[RPBE] monoclinic Nb2TiHf3N6 in C2/m, (100)-oriented surface, thickness t = 13.4 Å: N(E) within ~0.2 eV of E_F = 0.348 states/eV per atom
[HSE06@PBE] NbCl4 in C2/m: calculated largest spacing between adjacent energy levels near the Fermi level = 1.885 eV, calculated gap between the highest occupied and lowest unoccupied levels = 1.885 eV
[WC] wurtzite ZnTe in P63mc, (11-20)-oriented surface, thickness t = 4.4 Å: EA = 2.99 eV [observed: ZnTe (cubic, F-43m): electron affinity 3.53 eV (298 K)]
[RPBE] B3 AlSb, (110)-oriented surface, thickness t = 10.9 Å: ionization potential = 4.76 eV [observed: ionisation energy 5.22 eV ((110) face)]
[PET-OMat-S (machine-learned potential)] tetragonal NbP in I41md, (110)-oriented surface, thickness t = 10.6 Å: surface energy = 2.16 J m⁻²
[RPBE] α-Si3N4 in P31c, carbon incorporated on the nitrogen sublattice (site 2 of 4), substituted fraction x = 1/16 (remark: doubtful): M_tot per cell = 0.500 μB, maximum local spin moment = 0.272 μB
[GGA-PBEsol] TiS, (11-20) thin film, ca. 11 Å thick, outermost sulfur exchanged for tellurium: magnetic moment = 0.14 μ_B/atom
[GGA-PBE] rhombohedral SnCSi6 in R3m, neutral missing tin atom, 32-atom supercell, referenced to the pure elements: formation energy E_f = 1.44 eV